First-principles data

* zinc-blende InP (F-43m), (110) surface, 6.2 Å film: DFT-PBE electron affinity (EA) 4.61 eV [measured: electron affinity 4.51 eV ((110) face, photoemission ionisation energy less the band gap)]